First-principles data

| Compound | Symmetry | System | Theory | Remark | Result | expt. |
|---|---|---|---|---|---|---|
| Al3GaN4 | R-3m | - | PBEsol | - | V/N 9 Å^3/atom | - |
| Pb6CdSTe6 | R3m | -1.5% biaxial strain in the (0001) plane | r2SCAN | without LO-TO splitting | highest-frequency Γ mode without LO–TO splitting 194 cm^-1 | - |
| RbNaCdTe2 | I-4m2 | - | PBEsol | - | elastic Debye temperature θ_D 137.9 K | - |
| Cd5Ba | P6/mmm | - | r2SCAN | - | crystal density 7.343 g/cc; average nearest-neighbor distance 3.082 Å; cell length a 6.175 Å; length of lattice vector c 4.789 Å; avg. 1NN shell distance (Cd site) 3.019 Å | - |
| In2Ga3P4Sb | R3m | - | PBEsol | - | V/N 24 Å^3/atom | - |
| Al4CO4 | Cmc2_1 | - | PBEsol | - | lowest Γ-point phonon frequency excluding acoustic modes (imaginary reported as negative) 150.5 cm^-1; one-third of the trace of the high-frequency dielectric tensor 3.359; long-wavelength index of refraction (isotropic average) 1.833 | Al4CO4 (orthorhombic): refractive index 2.01 (at 589 nm, greatest principal value) |
| SrBaRbO6Br | R3m | - | r2SCAN+D3(BJ) | - | V/N 17 Å^3/atom | - |
| CdRb2I3Cl | Immm | cell parameters taken from Rb2MgI3Cl | r2SCAN | - | lowest Γ-point phonon frequency excluding acoustic modes (imaginary reported as negative) -28.00 cm^-1; one-third of the trace of the high-frequency dielectric tensor 3.421; long-wavelength index of refraction (isotropic average) 1.850 | - |
| ZrAg3LiSe4 | P-43m | - | HSE06 | - | electron effective mass 0.33 m0 | - |
| WSSe | P-6m2 | +3.6% shear strain between [1-100] and [0001] | r2SCAN+rVV10 | - | theoretical band-gap energy 1.0 eV | WSSe (P3m1): optical gap 1.9 eV (film, 1 layer, 0 K, photoluminescence) |
| ThSe2Cl2 | C2/m | (001) in-plane biaxial strain of -1.5% | HSE06+D3(BJ) | - | theoretical band-gap energy 1.8 eV | - |
| LaZn3Si | P4mm | - | PBEsol | - | lowest Γ-point phonon frequency excluding acoustic modes (imaginary reported as negative) 68.73 cm^-1; phonon resistivity ρ_ph perpendicular to c at T = 300 K 27.17 μΩ cm; phonon-induced electrical resistivity in the c direction at 300 K 23.94 μΩ cm; λ_ep 0.409; electron MFP at 300 K 8.875 nm | - |